[r2SCAN+rVV10] C8H24O4P2S (No. 137): E_f = -0.41 eV/atom
[r2SCAN meta-GGA] Zn3Ti2Zr4C3 (No. 15): E_f = -0.63 eV/atom
[r2SCAN meta-GGA] Ga2AgCa5 (No. 140): n(Ag 4d) per atom summed over filled states = 9.9, occupied Ag 4d band center relative to the Fermi level = -4.82 eV, n(Ga 4s) per atom summed over filled states = 1.6, occupied Ga 4s band center relative to the Fermi level = -5.82 eV, n(Ga 4p) per atom summed over filled states = 3.3, occupied Ga 4p band center relative to the Fermi level = -1.28 eV
[r2SCAN shifted to the HSE06 gap+SOC] Ta2BiO6F (No. 74): refractive index along the a axis at 589 nm = 2.30, index of refraction for b-polarized light (589 nm) = 2.27, n_c(589 nm) = 2.23
[r2SCAN+rVV10] BiPb2LiTe4 (No. 10): average volume per atom = 31.7 Å^3/atom
[r2SCAN+rVV10] MgSnN (C2/m): average volume per atom = 17.9 Å^3/atom
[r2SCAN+rVV10] ThLa2K3S6 (No. 12): principal component of the electric field gradient at the lanthanum site = 4.69 ×10²¹ V/m², asymmetry parameter η of the La EFG tensor = 0.06, magnitude of e²qQ/h at the La site = 23.4 MHz, position of the highest-frequency peak in the lanthanum NQR spectrum = 5.01 MHz, principal component of the electric field gradient at the thorium site = 11.9 ×10²¹ V/m², asymmetry parameter η of the Th EFG tensor = 0.38
[r2SCAN meta-GGA] LiSiS2 (P2/m): average volume per atom = 18.8 Å^3/atom
[r2SCAN meta-GGA] CuLa8Ge5 (No. 82): La 5d contribution to N(E_F) in states per eV per La atom = 0.86, La 4f contribution to N(E_F) in states per eV per La atom = 0.069, Cu 3d contribution to N(E_F) in states per eV per Cu atom = 0.043, Ge 4s contribution to N(E_F) in states per eV per Ge atom = 0.014, Ge 4p contribution to N(E_F) in states per eV per Ge atom = 0.17
[r2SCAN meta-GGA] ScP3O9 (No. 9): electron band mass = 17.00 m_e
[r2SCAN+rVV10] C6H7BrN2O3Pb (No. 14): n(O 2p) per atom summed over filled states = 4.8, oxygen 2p band centre (filled states only, valence band top at zero) = -3.86 eV, n(N 2p) per atom summed over filled states = 3.3, nitrogen 2p band centre (filled states only, valence band top at zero) = -4.64 eV, n(H 1s) per atom summed over filled states = 0.6, hydrogen 1s band centre (filled states only, valence band top at zero) = -5.99 eV
[r2SCAN meta-GGA] Sn2Hf5C3 (No. 166): optical absorption per unit volume of a small spherical particle in water between 400 and 700 nm = 15 μm²/μm³, optical absorption per unit volume of a small spherical particle in water between 700 and 1350 nm = 6.6 μm²/μm³
[r2SCAN meta-GGA] Rb4LiCu3F12 (I4/mmm): ΔE to next VB (same spin) = 0.00 eV
[HSE06 hybrid DFT] AgYOTe (No. 129): theoretical energy band gap = 2.10 eV
[r2SCAN+U] Mn2MgCuBa2F14 (No. 2): elastic tensor component C44 = 25.4 GPa, elastic tensor component C55 = 22.7 GPa, elastic tensor component C66 = 31.5 GPa, elastic tensor component C14 = 2.8 GPa, elastic tensor component C15 = 6.1 GPa, elastic tensor component C16 = 6.3 GPa
[r2SCAN+U] MoAlO4 (No. 65): n(Al 3p) per atom summed over filled states = 0.6, aluminum 3p band centre (filled states only, valence band top at zero) = -5.04 eV, n(Mo 4d) per atom summed over filled states = 3.5, molybdenum 4d band centre (filled states only, valence band top at zero) = -4.46 eV, n(O 2p) per atom summed over filled states = 5.0, oxygen 2p band centre (filled states only, valence band top at zero) = -3.62 eV
[r2SCAN+rVV10] C7H9Cl2GaN (C2/m): avg. Bader vol. (N) = 13.6 Å3, avg. Bader vol. (H) = 6.8 Å3, avg. Bader vol. (Ga) = 14.9 Å3, avg. Bader vol. (C) = 10.3 Å3, avg. Bader vol. (Cl) = 34.4 Å3
[r2SCAN meta-GGA] Ga2ZnAuLa (No. 119): wavelength of the reflectance dip = 670 nm, dip reflectance = 49 %
[r2SCAN meta-GGA] Al8Ga2Pd (No. 12): N(E_F) = 0.33 per eV per atom
[r2SCAN+rVV10] InZn2CsCl8 (No. 148): theoretical energy band gap = 3.11 eV
[r2SCAN meta-GGA] ordered Hf1.5Ti1.5In (No. 47): logarithmic volume derivative of the magnetic moment = 2.88, bulk modulus −V(∂P/∂V) = 101 GPa
[r2SCAN meta-GGA] CuPdHf6 (No. 139): n(Hf 5d) per atom summed over filled states = 3.1, occupied Hf 5d band center relative to the Fermi level = -1.66 eV, n(Pd 4d) per atom summed over filled states = 9.2, occupied Pd 4d band center relative to the Fermi level = -3.90 eV, n(Cu 3d) per atom summed over filled states = 9.7, occupied Cu 3d band center relative to the Fermi level = -3.36 eV
[r2SCAN meta-GGA] SrRhGeSi2 (I4mm): average volume per atom = 18.8 Å^3/atom
[r2SCAN meta-GGA] Sc4TiAu5 (P4/mmm): Re(ε) at 633 nm = -3.5, imaginary relative permittivity (2nk) at 633 nm = 6.7
[r2SCAN+rVV10] InSrTl2Cl5 (No. 36): avg. Bader vol. (Tl) = 32.5 Å3, avg. Bader vol. (Sr) = 18.7 Å3, avg. Bader vol. (In) = 35.7 Å3, avg. Bader vol. (Cl) = 34.8 Å3
[r2SCAN+SOC] AcKO2 (No. 166): spin splitting ΔE_VB = 0.00 meV, k-linear spin-splitting coefficient of the valence band = 0.00 eV Å, conduction-electron spin splitting = 0.00 meV, spin-splitting parameter α of the conduction band = 0.00 eV Å
[r2SCAN meta-GGA] Zn15Pd2Ca2 (No. 166): elastic tensor component C11 = 156 GPa, elastic tensor component C12 = 57.0 GPa, elastic tensor component C13 = 48.6 GPa, elastic tensor component C33 = 157 GPa, elastic tensor component C44 = 34.6 GPa, elastic tensor component C14 = -1.5 GPa
[r2SCAN+rVV10] Y2H2BrCl3 (No. 156): average volume per atom = 20.1 Å^3/atom
[r2SCAN meta-GGA] SnRhAuS3 (No. 63): DOS at the Fermi level (SOC included) = 0.30 per eV per atom
[r2SCAN+U shifted to the HSE06 gap] TiMnO3-I: refractive index for 589 nm light polarised normal to the c axis = 2.39, n_c(589 nm) = 2.27 [measured: refractive index = 2.48 (pyrophanite, at 589 nm, in the basal plane), refractive index = 2.21 (at 589 nm, along c)]
[r2SCAN+U] Mo2CrAgO8 (No. 164): n(Ag 4d) per atom summed over filled states = 9.9, silver 4d band centre (filled states only, valence band top at zero) = -1.19 eV, n(Cr 3d) per atom summed over filled states = 4.0, chromium 3d band centre (filled states only, valence band top at zero) = -2.51 eV, n(Mo 4d) per atom summed over filled states = 3.4, molybdenum 4d band centre (filled states only, valence band top at zero) = -4.71 eV
[r2SCAN+rVV10] Th5PSe4 (No. 139): n(Th 6d) per atom summed over filled states = 2.8, n(Th 5f) per atom summed over filled states = 0.6, occupied Th 5f band center relative to the Fermi level = -1.88 eV, n(P 3p) per atom summed over filled states = 3.6, occupied P 3p band center relative to the Fermi level = -3.40 eV, n(Se 4p) per atom summed over filled states = 4.2